Calculated properties

At the GGA-PBE level, the Ba-La-Ac-Rh compound Ba2La2Ac2Rh11 (space group #164) shows a formation energy of -0.44 eV per atom.
According to r²SCAN+rVV10, calcium bismuth oxide (CaBi2O6) (space group #162) has a volume per atom of 14.5 A^3/atom.
According to our DFT code (PBEsol), Si: the Si(001) surface with 1 B and 3 Ge added, and 1 Si removed, structure 3bf235 has a net change in energy since the start of -2.05 eV.
At the r²SCAN level, B2 ScMg shows a formation energy of -0.04 eV per atom.
According to r²SCAN, the La-Pt-Tl compound LaPtTl (space group #189) has a formation energy of -0.93 eV per atom.
According to our DFT code (PBE), Pt/Pd/Rh(111) at −1% strain has a mean d-band energy of -2.47 eV, a minimum site-exchange energy with the second layer of 0.06 eV, an upward shift of OH from the scaling line of 0.24 eV, an ORR overpotential of 0.481 V and an overpotential for the hydrogen evolution reaction of 0.20 V.
According to our DFT code (PBEsol), Ge: germanium with 2 O added and 1 Ge removed, in charge state −2, structure 58caa9 has a net change in energy since the start of -0.11 eV.
At the r²SCAN+rVV10 level, zirconium telluride (Zr5Te4) (space group #87) shows a magnetic moment per atom of 0.00 μ_B/atom.
At the r²SCAN+rVV10 level, palladium lead germanide (Pd2Pb2Ge) (space group #36) shows a lowest zone-centre optical mode frequency of 35 1/cm and a highest Γ-point phonon frequency without LO–TO splitting of 219 1/cm.
According to r²SCAN, calcium copper oxide (CaCu2O4) (space group #141) has a formation energy of -1.44 eV per atom.
According to r²SCAN, the U-Pt compound UPt3 (space group #166) has a volume per atom of 17.9 A^3/atom. When UPt3 (P63/mmc) is measured, the volume is 17.62 Å³/atom (diffraction).
At the HSE level, ScGa2AlO6 (space group Pna21) shows a calculated minimum direct band gap of 5.59 eV and a calculated energy gap including spin-orbit interaction of 5.58 eV.
According to VASP (PBE), the negatively charged NV defect in cubic SiC with germanium in the cap position and tin in the side and back positions at a strain of (−2%, +2%, +2%) has an axial zero-field splitting (ZFS) constant D of 1773 MHz, an E of 47.5 MHz, a Fermi contact interaction for carbon-13 at C1 of 116 MHz and a ¹³C hyperfine dipole–dipole term b at the C1 position of 16.7 MHz.
According to effective-mass theory with HSE06 parameters and dopant level, in ionisation statistics, InP with 1.5×10¹⁴ cm⁻³ C at +0.6% strain has a freeze-out temperature of 55.4 K.
At the r²SCAN level, iridium zinc boride (Ir3Zn2B2) (space group #115) shows a volume per atom of 12.2 A^3/atom.
At the r²SCAN level, the Pr-Ag-Al compound PrAgAl3 (space group #107) shows a volumetric mass density of 5.32 g/cm³, an energy above the convex hull of competing phases of -21 meV per atom and a density of states at the Fermi energy of 0.25 per eV per atom.
According to r²SCAN+rVV10, Rb2ZrO2S (space group #63) has a volume per atom of 22.6 A^3/atom.
According to r²SCAN, FeSi-type ZrSb has a formation energy of -0.81 eV per atom.
According to r²SCAN, the La-Co-Al compound LaCoAl4 (space group #51) has a formation energy of -0.50 eV per atom.
According to r²SCAN, thallium lanthanum fluoride (TlLaF4) (space group #123) has a volumetric mass density of 6.30 g/cm³, an energy above the convex hull of competing phases of 40 meV per atom and a cohesive energy per atom of 5.18 eV per atom.
According to our DFT code (rVV10), Mg(pyrazine)(triazine)SiF6 at +1.5% strain has a pore limiting diameter (PLD) of 3.58 Å, an E_bind(CO2) of 51.6 kJ/mol and an E_bind(C2H2) of 59.0 kJ/mol.
At the PBEsol barriers and modes in the five-frequency model level, Pb in the Ag matrix at −0.8 GPa and a temperature of 100 °C (remark: positive pressure is hydrostatic tension) shows a log10 of the solute diffusion coefficient in cm²/s of -23.52.
At the HSE level, cesium lanthanum selenide (CsLaSe2) (space group #166) shows a calculated band gap of 2.90 eV.
According to r²SCAN, titanium tin oxide (TiSnO3) (space group #167) has a magnetic moment per atom of 0.00 μ_B/atom.